Simulation summary

Crystal & Space group & Method & Result & experiment \\
\hline
Ba4Pb4Ti3Nb4O24 & Cm & DFT-HSE06 & calculated minimum direct energy gap 4.01 eV; calculated energy gap including spin-orbit interaction 3.71 eV; mass density 7.13 g/cm^3; decomposition energy ΔE$_{d}$ (compound minus competing phases) 18 meV/atom & - \\
GaI & Cmcm & rev-vdW-DF2 & calculated minimum direct energy gap 1.57 eV & - \\
CaGeN$_{3}$NaSr & C2/m & DFT-HSE06 & calculated minimum direct energy gap 3.13 eV & - \\
GeNi$_{2}$O$_{4}$ & Fd$\bar{3}$m & r²SCAN+U+rVV10 & calculated minimum direct energy gap 2.81 eV; calculated energy gap including spin-orbit interaction 2.81 eV & - \\
NiAs-type MgS & P6$_{3}$/mmc & r²SCAN+rVV10 & calculated minimum direct energy gap 4.47 eV & - \\
As$_{2}$O$_{8}$SrZn$_{2}$ & P2$_{1}$/c & DFT-HSE06 & calculated minimum direct energy gap 5.08 eV & - \\
GaO$_{4}$V & Pa$\bar{3}$ & DFT-HSE06 & calculated minimum direct energy gap 5.35 eV & - \\
F$_{2}$OSn$_{2}$ & C2/m & HSEsol & calculated minimum direct energy gap 3.32 eV; mass density 5.31 g/cm^3; decomposition energy ΔE$_{d}$ (compound minus competing phases) 19 meV/atom & density 5.11 g/cm³ (single crystal, measured density) \\
K$_{2}$O$_{3}$Zr & P6$_{3}$/mcm & HSE06+D3 & calculated minimum direct energy gap 6.03 eV; mass density 4.09 g/cm^3 & K2O3Zr (Pnma): density 3.3 g/cm³ (single crystal, X-ray density, X-ray diffraction) \\
ordered In$_{0.25}$Ga$_{0.75}$N & Cm & DFT-HSE06 & calculated minimum direct energy gap 2.18 eV & In0.25Ga0.75N (alloy, P63mc): band gap 2.55 eV (film, 105 nm, 295 K, optical transmission) \\
TiBr2 & P63/mmc & HSE06+D3 & calculated minimum direct energy gap 1.75 eV; calculated energy gap including spin-orbit interaction 1.75 eV; mass density 4.83 g/cm^3; decomposition energy ΔE$_{d}$ (compound minus competing phases) 88 meV/atom & TiBr2 (CdI2 type, P-3m1): density 4.66 g/cm³ (X-ray diffraction) \\
Ag$_{2}$CuGe$_{2}$P$_{6}$Si$_{3}$ & I$\bar{4}$2m & DFT-HSE06 & calculated minimum direct energy gap 0.89 eV & - \\
AlAs$_{4}$CdGaSi & I$\bar{4}$ & r²SCANh & calculated minimum direct energy gap 1.25 eV; calculated energy gap including spin-orbit interaction 1.15 eV; mass density 4.79 g/cm^3; decomposition energy ΔE$_{d}$ (compound minus competing phases) 40 meV/atom & - \\
ordered GeSe$_{0.2}$S$_{0.8}$ & R3m & DFT-HSE06 & calculated minimum direct energy gap 1.01 eV & - \\
Ca$_{5}$O$_{13}$V$_{3}$ & P6$_{3}$/m & DFT-HSE06 & calculated minimum direct energy gap 3.45 eV & - \\
Ge7Si & Pm & DFT-HSE06 & calculated minimum direct energy gap 0.97 eV & - \\
BiO$_{16}$Sb$_{7}$Zn$_{4}$ & P1 & DFT-HSE06 & calculated minimum direct energy gap 3.36 eV & - \\
O$_{6}$SrTa$_{2}$ & Amm2 & DFT-HSE06 & calculated minimum direct energy gap 4.44 eV & O6SrTa2 (orthorhombic, Pnma): band gap 4.4 eV \\
BaCaSiO3(CN2) & Cc & DFT-r2SCAN & calculated minimum direct energy gap 4.27 eV; calculated energy gap including spin-orbit interaction 4.17 eV & - \\
skutterudite IrP$_{3}$ & - & DFT-HSE06 & calculated minimum direct energy gap 1.07 eV & - \\
AgCaI$_{3}$ & C2/m & DFT-r2SCAN & calculated minimum direct energy gap 3.21 eV & - \\
OI-O$_{2}$Ti & - & HSE06+D3 & calculated minimum direct energy gap 3.90 eV; mass density 4.95 g/cm^3; decomposition energy ΔE$_{d}$ (compound minus competing phases) 63 meV/atom & O2Ti (anatase, I41/amd): smallest direct gap 3.98 eV (experiment quoted from earlier work); O2Ti (rutile, P42/mnm): density 4.26 g/cm³ (specific gravity) \\
MgGa2GeN4 & I-42m & DFT-HSE06 & calculated minimum direct energy gap 3.45 eV; mass density 5.27 g/cm^3; decomposition energy ΔE$_{d}$ (compound minus competing phases) 26 meV/atom & - \\
AlAs$_{3}$O$_{12}$TiTl$_{2}$ & P2$_{1}$3 & DFT-HSE06 & calculated minimum direct energy gap 4.38 eV & - \\